Calculated properties

C₁₂H₁₂O₄ (space group C2/m), P = 1.5 GPa
functional: r2SCAN+D3(BJ)
longest H–neighbour distance in the first coordination sphere: 1.087 angstrom
relative volume variation: -7.825 %

WSiC₂ (space group R3m), [11̄00] axis strained uniaxially by +1.6%
functional: PBEsol
DOS near EF (about ±0.2 eV): 0.408 states/eV per atom
average Fermi velocity: 3.423 10⁵ m/s
energy difference ΔE with respect to the unstrained lattice: 3.042 meV per atom
σ_uniaxial (tensile > 0): 5.401 GPa

Hf₂VS₄Se₂ (space group Cm)
functional: r2SCAN+D3(BJ)
magnetic moment per atom: 0.12 μB per atom

Zr₃MoC₄ (space group R3̄m)
functional: BEEF-vdW
computed VBM–CBM gap: 0.00 eV

WSe₂ (space group P6̄m2), +3% biaxial strain in (0001), no Poisson relaxation
functional: r2SCAN+D3(BJ)
hole eff. mass (directional harmonic avg.): 0.784 m₀
energy difference ΔE with respect to the unstrained lattice: 26.29 meV per atom
⟨σ∥⟩ (tension positive): 6.343 GPa
measured: WSe2 (monolayer, P63/mmc): hole mass = 0.45 m_e (monolayer, temperature dependence of Shubnikov-de Haas oscillation amplitude)

Au₇Cu (space group Fmmm)
functional: PBEsol
lowest zone-centre optic mode frequency (negative when imaginary): 41.77 1/cm

Co₄Rh₅Zn (space group P4/mmm)
functional: r2SCAN
magnetic moment per atom: 1.21 μB per atom

Y₂GaAlN₄ (space group C2/m)
functional: r2SCAN
arithmetic mean of the Voigt and Reuss shear moduli: 74.95 GPa
E_VRH: 199.5 GPa
Hill-averaged Poisson ratio: 0.331
longitudinal sound speed in the polycrystalline material: 7.106 km s⁻¹
transverse wave speed cT in a polycrystalline solid: 3.573 km s⁻¹

Rb2Sn2SbBi (space group P3m1)
functional: r2SCAN
ΔEf: -0.39 eV atom⁻¹

Ba3SrNb2O9 (space group P-3m1), -1.2% uniaxial strain along [11-20]
functional: B3PW91
computed VBM–CBM gap: 4.79 eV

In3GaAl3P7 (space group R3m), +2% biaxial strain in the (0001) plane
functional: r2SCAN
hole eff. mass (directional harmonic avg.): 0.307 m₀
energy difference ΔE with respect to the unstrained lattice: 9.289 meV per atom
⟨σ∥⟩ (tension positive): 3.229 GPa

Cs₂MgI₄ (space group P2₁/m)
functional: RS-DDH
computed smallest valence-to-conduction band gap at the same k-point: 5.748 eV

MgSn3C4N8 (space group R-3m)
functional: HSE06
remark: without LO-TO splitting
highest-frequency Γ mode without LO–TO splitting: 1965 1/cm

Hg₃CdS₂Se₂ (space group Cmm2)
functional: Stillinger-Weber (force field)
B0: 59 GPa

Sr₂SnH₈ (space group C2/m)
functional: MACE-MPA-0 (machine-learned potential)
ΔEf: -0.17 eV atom⁻¹

Y₂Hf₂Ni₃ (space group R3̄m)
functional: TM
computed VBM–CBM gap: 0.00 eV

TiSi2-type TiGe₂, -0.5% (010) biaxial strain
functional: r2SCAN
volume per atom: 15.7 A^3/atom
measured: unstrained TiGe2 (Fddd): volume = 15.97 Å³/atom (diffraction)

NiRhPdGa (space group F4̄3m)
functional: PBEsol+SOC
DOS near EF (about ±0.2 eV): 1.144 states/eV per atom
maximum local spin moment: 0.525 μ_B
max. abs. orbital moment on a single atom: 0.072 μ_B

Ti2Pt2InSb (space group I-42d), +2.4% biaxial strain in the (001) plane
functional: r2SCAN
remark: doubtful
conduction-band effective mass: 0.68 m₀

SnSi₄O₉ (space group C2)
functional: HSE06
B0: 127 GPa

Ba2PbTiO6 (space group Fm-3m)
functional: PBEsol
low-frequency dielectric constant: 47.7

alpha-WC, [11̄00] axis strained uniaxially by +2.4%
functional: HSE06
DOS near EF (about ±0.2 eV): 0.098 states/eV per atom
energy difference ΔE with respect to the unstrained lattice: 12.50 meV per atom
σ_uniaxial (tensile > 0): 16.24 GPa

Ba₅Sb₂OSe (space group P4/mmm)
functional: HSE06
density ρ: 5.098 g/cm^3
mean nearest-neighbor separation: 3.121 angstrom
length of lattice vector a: 5.168 angstrom
c lattice constant: 12.50 angstrom
mean distance between the antimony site and the 9 closest atoms: 3.674 angstrom

Sr2TaNO3 (space group Immm), at 6 GPa
functional: r2SCAN
remark: doubtful
conduction-band effective mass: 0.27 m₀